formula	symmetry	case	theory	remark	result	expt.
CaTiSiO₅	C2/c, No. 15	-	AM05	-	calculated band gap 3.1 eV	-
half-Heusler ErPdSb	-	-	r2SCAN+D4	-	isotropic shear modulus 51.1 GPa; isotropic Young's modulus 131 GPa; effective isotropic Poisson ratio 0.287; second-order elastic constant C11 163 GPa; second-order elastic constant C12 72.5 GPa; second-order elastic constant C13 72.5 GPa	Young's modulus = 123 GPa (half-Heusler, polycrystal, spark plasma sintered, PEM)
Bi2Ge3O9	P63/m	-	vdW-DF3-opt2	-	isotropic shear modulus 31.9 GPa; isotropic Young's modulus 79.6 GPa; effective isotropic Poisson ratio 0.246; second-order elastic constant C11 107 GPa; second-order elastic constant C12 22.0 GPa; second-order elastic constant C13 33.6 GPa	-
La₂Zr₂O₇	Fd3̄m, No. 227	-	HSEsol	-	K0 181 GPa	bulk modulus = 171 GPa (pyrochlore, 298 K, value for fully dense material, ultrasonic pulse-echo)
GaSb-I	-	-	rVV10	-	heat of formation -0.1 eV atom⁻¹	formation enthalpy = -41.9 kJ/mol
TmNi₂B₂C	I4/mmm, No. 139	-	LAK	-	compressional wave velocity vp 6.09 km s⁻¹; transverse acoustic velocity 3.23 km s⁻¹; Debye temperature (ΘD) 480 K	TmNi2B2C (phase not stated): Debye temperature = 320 K (1.5 to 400 K, calorimetric, specific heat)
full-Heusler Ni₂NbGa	-	-	rVV10	-	heat of formation -0.3 eV atom⁻¹	-
RhGa₃	P4₂/mnm, No. 136	-	PBE0	-	heat of formation -0.6 eV atom⁻¹	formation enthalpy = -179 kJ/mol (by direct synthesis calorimetry)
GdFe₃(BO₃)₄	R32, No. 155	-	r2SCANh, Reuss's bound, as under hydrostatic pressure	-	K0 177 GPa	-
mullite-type PbAlO(BO₃)	-	-	B3LYP	-	lattice constant a 7.235 Å; lattice parameter b 5.805 Å; unit cell dimension c 8.059 Å	a = 6.921, b = 5.713, c = 8.021 Å (diffraction, on the paper's own axes)
B2 MgAg	Pm3̄m, No. 221	-	B3LYP	-	second-order elastic constant C33 82.5 GPa; second-order elastic constant C44 45.4 GPa; second-order elastic constant C66 45.4 GPa	C44 = 47.55 GPa (beta', single crystal, 300 K)
huntite-type YAl₃(BO₃)₄	-	-	rev-vdW-DF2	-	heat of formation -3.0 eV atom⁻¹	-
ErSi	Cmcm	-	r2SCAN meta-GGA	-	lattice constant a 4.220 Å; lattice parameter b 10.403 Å; unit cell dimension c 3.794 Å	a = 4.19, b = 10.35, c = 3.78 Å (diffraction, on the paper's own axes)
BiVO₂(SeO₃)₂	P2₁/c, No. 14	-	RPBE	it relaxed far from the starting structure	heat of formation -1.2 eV atom⁻¹	-
seligmannite PbCuAsS₃	-	-	DFT (PBEsol)	-	heat of formation -0.3 eV atom⁻¹	-
pyrochlore Yb₂Ti₂O₇	-	-	B3LYP	-	lattice constant a 10.084 Å	a = 10.091 Å (diffraction)
beta-Mo₂N	-	-	RPBE	-	lattice constant a 4.271 Å; unit cell dimension c 8.071 Å	a = 4.21, c = 8.06 Å (tetragonal)
CsGdCdSe₃	Cmcm, No. 63	-	PBE+D3	-	spin moment of gadolinium 6.89 Bohr magnetons	-
Pb₃(B₃O₇)(NO₃)	Pnma, No. 62	-	r2SCAN+D3	-	heat of formation -1.8 eV atom⁻¹	-
Li₂WO₃(TeO₃)	P2₁/c, No. 14	-	vdW-DF-cx	-	calculated band gap 3.4 eV	-
HfB₂O₅	P2₁/c, No. 14	-	HSE06 hybrid DFT	-	calculated band gap 6.3 eV	-
rutile FeF₂	P4₂/mnm, No. 136	-	optB86b-vdW	-	average volume per atom 12 Å³ per atom	volume = 12.17 Å³/atom (diffraction)
IrO₂	P4₂/mnm, No. 136	-	optB88-vdW	-	lattice constant a 4.520 Å; unit cell dimension c 3.189 Å	a = 4.49, c = 3.14 Å (rutile)
LaVO4	P21/c	on the r2SCAN structure	r2SCANh	-	calculated smallest valence-to-conduction band separation at the same k-point 4.93 eV	-